Calculated properties

| formula | space group | system | method | result | measured |
|---|---|---|---|---|---|
| ordered Si₀.₅Ge₀.₂₅Sn₀.₂₅ | No. 156 | uniaxial strain ε = -1.5% along [11̄00] | PET-OMAD-S (machine-learned potential) | ΔE vs. the undeformed cell 1.419 meV atom⁻¹; uniaxial stress (+ tensile, − compressive) -1.296 GPa | - |
| Ni₆PtMn | No. 123 | - | PBE | D_calc 10.58 g/cc; mean nearest-neighbour (NN) spacing 2.532 Å; unit-cell parameter a 3.611 Å; unit cell dimension c 7.245 Å; average Mn-site bond length (12 nearest neighbors) 2.534 Å | - |
| wolframite-type ScNbO4 | P2/c | -1% biaxial strain in the (001) plane | LDA | computed energy band gap 3.52 eV | unstrained ScNbO4 (monoclinic wolframite-type, P2/c): band gap = 4.8 eV (powder, UV-vis diffuse reflectance) |
| GaInSc₂O₆ | No. 146 | +3% [0001]/[112̄0] shear strain | LDA | computed energy band gap 3.70 eV | - |
| GaInPAs | No. 156 | biaxially strained by -2.4% in the (0001) plane | PBEsol | ΔE vs. the undeformed cell 12.82 meV atom⁻¹; average in-plane stress (tensile positive) -3.625 GPa | - |
| Al₄Ga₃As₇ | No. 160 | R3m atomic arrangement with 29% mixed pairs | PET-OMAD-S+D3(BJ) (machine-learned potential) | compression modulus 71 GPa | - |
| face-centered cubic Ti | - | - | PBE | D(EF) 1.648 states/eV per atom; mean carrier speed at the Fermi energy 3.596 10⁵ m/s | - |
| CdHgSnS4 | I-4 | - | PET-OMat-S (machine-learned potential) | compression modulus 27 GPa | - |